Computed values

Ca₂NH (P3̄m1), sheared by +4.5% between the [112̄0] and [11̄00] axes
functional: WC
calculated minimum direct band gap: 1.542 eV

Si₄CGe₃ (Amm2), ε_[010] = +0.5%, uniaxial
functional: DFT (PBEsol)
calculated E_gap: 0.0 eV

GeSi3O8 (P3), +1.2% biaxial strain in the (0001) plane
functional: AM05
energy relative to the unstrained structure: 1.055 meV atom⁻¹
average in-plane normal stress (+ tensile, − compressive): 0.895 GPa

Sr₂Hf₂SiCl₅ (Immm)
functional: DFT (PBEsol)
remark: doubtful
density of states within about 0.2 eV of the Fermi energy: 0.234 states/eV per atom

BaHfSi3O9 (P-6c2), +1.6% biaxial strain in the (0001) plane, other dimensions held
functional: r2SCAN meta-GGA
energy relative to the unstrained structure: 4.801 meV atom⁻¹
average in-plane normal stress (+ tensile, − compressive): 3.680 GPa

Zr₈Al₄CN₃ (P3̄m1)
functional: r2SCAN meta-GGA
formation energy from the elements: -1.1 eV/atom

ordered GaSe₀.₂₅S₀.₇₅, freestanding sheet, +1.6% in-plane uniaxial strain perpendicular to the shortest lattice vector, other dimensions fixed
functional: DFT-LDA
energy relative to the unstrained structure: 1.564 meV atom⁻¹
in-plane uniaxial stress (+ tensile, − compressive): 1.303 N/m

MgCl₂, freestanding sheet
functional: DFT (PBE)
in-plane ⟨Y2D⟩: 34.61 N/m

GeS, freestanding sheet
functional: DFT (PBEsol)
calculated minimum direct band gap: 1.863 eV

Pd₅AlI₂, freestanding sheet, in-plane uniaxial ε = +1.5%, ⊥ shortest lattice translation
functional: r2SCAN meta-GGA
energy relative to the unstrained structure: 0.919 meV atom⁻¹
in-plane uniaxial stress (+ tensile, − compressive): 0.988 N/m

PbSiGe₂ (P4̄m2)
functional: DFT (PBE)
softest optical mode frequency at q = 0 (negative if unstable): 53.60 cm-1

ordered Sn₀.₅Ge₀.₅S₁.₅Se₀.₅ (P1), (001) biaxial strain, ε∥ = +3%, ε⊥ = 0
functional: r2SCAN meta-GGA
energy relative to the unstrained structure: 4.988 meV atom⁻¹
average in-plane normal stress (+ tensile, − compressive): 0.890 GPa

MnFe4 (I4/mmm)
functional: DFT (PBEsol)
remark: doubtful
density of states within about 0.2 eV of the Fermi energy: 0.963 states/eV per atom
spin polarization P close to the Fermi level: 8.48 %
highest spin moment of any atom: 2.363 μB

ilmenite CoTiO₃
functional: DFT (PBE)
average volume per atom: 10 Å3/atom
measured: volume 10.31 Å³/atom (diffraction)

K₂Mg₂SbBi (P4mm)
functional: DFT (PBE)
remark: doubtful
static relative permittivity: 15

TiSSe (P3m1), in the ZrSSe lattice
functional: rVV10
calculated E_gap: 0.3 eV

elpasolite Rb₂NaYF₆
functional: PET-MAD-S 1.6+D3(BJ) (machine-learned potential)
isotropic aggregate VP: 4.218 km s⁻¹
isotropic aggregate VS: 2.308 km s⁻¹
Debye temperature (elastic): 298.3 K

AlSn (P6̄m2), ε_[0001] = -1.5%, uniaxial
functional: WC
density of states within about 0.2 eV of the Fermi energy: 0.396 states/eV per atom

LaHfNO₂ (Pmma)
functional: r2SCAN meta-GGA
CBM effective mass: 0.56 m_e

Ca₃VSe₄ (Pm3̄m)
functional: DFT (PBEsol)
formation energy from the elements: -1.5 eV/atom

ordered Sn₀.₁Si₀.₉ (I4̄), in the GeSi₉ lattice
functional: r2SCAN meta-GGA
⟨dNN⟩: 2.342 Å
avg. NN distance at the Sn site (4 neighbors): 2.535 Å

AuCuO₄ (Amm2), 4 GPa
functional: PBE+D3(BJ)
density of states within about 0.2 eV of the Fermi energy: 0.598 states/eV per atom

TaSiC₂ (P6₃mc), (0001) in-plane biaxial strain of +1.2%
functional: DFT (PBEsol)
strain along the (0001) plane normal: -0.885 %

Ru₇Ni (P4/mmm)
functional: WC
density of states within about 0.2 eV of the Fermi energy: 1.903 states/eV per atom

CoRu (P6₃/mmc)
functional: BLYP
density of states within about 0.2 eV of the Fermi energy: 1.457 states/eV per atom
spin polarization P close to the Fermi level: -13.51 %
shear modulus (VRH average): 105.9 GPa
Young's modulus (Voigt–Reuss–Hill average): 274.1 GPa
C11: 376.1 GPa
C12: 167.8 GPa

HfTiO4 (P21/c)
functional: SevenNet-l3i5 (machine-learned potential)
total energy with respect to the P4/mmm structure: -175.8 meV atom⁻¹

β-GeTe
functional: DFT (PBEsol)
incompressibility: 57 GPa
measured: GeTe (R3m): bulk modulus 49.9 GPa

ordered Sn₁.₅Ge₁.₅N₄ (R3̄m)
functional: PET-OMAD-S (machine-learned potential)
C44: 118.0 GPa
VRH Poisson's ratio: 0.227
hardness (Vickers, empirical estimate): 19.99 GPa
isotropic aggregate VP: 7.290 km s⁻¹
isotropic aggregate VS: 4.334 km s⁻¹
Debye temperature (elastic): 632.1 K

LaB₆ (Pm3̄m)
functional: DFT (PBE)
softest optical mode frequency at q = 0 (negative if unstable): 181.2 cm-1

AlIn5SbAs5 (Pm)
functional: r2SCAN meta-GGA
crystal density: 5.315 g cm⁻³
⟨dNN⟩: 2.597 Å
lattice parameter a: 7.487 Å
cell parameter along the b axis: 4.331 Å
c-axis lattice parameter: 10.57 Å
conventional-cell β: 90.13 °

ordered Sr₀.₅Ca₀.₅PbO₃ (P4/mmm)
functional: DFT (PBE)
formation energy from the elements: -1.5 eV/atom

ordered In₀.₄Ga₀.₂Al₀.₄P (Cm), (010) in-plane biaxial strain of -1%
functional: DFT (PBE)
average volume per atom: 23 Å3/atom